[PBEsol] HgLi2SiS3Se (Cm): volume = 21.0 Å³/atom
[r²SCAN+D3(BJ)] CO2-III, +1.2% uniaxial strain along [100]: volume = 13.7 Å³/atom [experimental value: unstrained CO2 (Pa-3): volume 14.82 Å³/atom (150 K, diffraction)]
[MACE-MPA-0 (machine-learned potential)] InCuGe2O6 (R3): volume = 11.2 Å³/atom
[SevenNet-l3i5 (machine-learned potential)] AlIn2Sb3 (Cmmm): volume = 27.3 Å³/atom
[PET-OMat-S (machine-learned potential)] Pb5CoGd (P4/mmm): volume = 27.0 Å³/atom
[r²SCAN+D3(BJ)] θ-Al2Cu (I4/mcm), +1.2% biaxial strain in the (100) plane: volume = 14.3 Å³/atom [experimental value: unstrained Al2Cu (I4/mcm): volume 14.96 Å³/atom (diffraction)]
[rVV10] C6H5NO3 (P21/m), at 4 GPa: volume = 8.3 Å³/atom [experimental value: C6H5NO3 (P21/m) at ambient pressure: volume 9.91 Å³/atom (125 K, diffraction)]
[MEAM (force field)] FeNi (R-3m): volume = 11.5 Å³/atom [experimental value: FeNi (P4/mmm): volume 11.49 Å³/atom (diffraction)]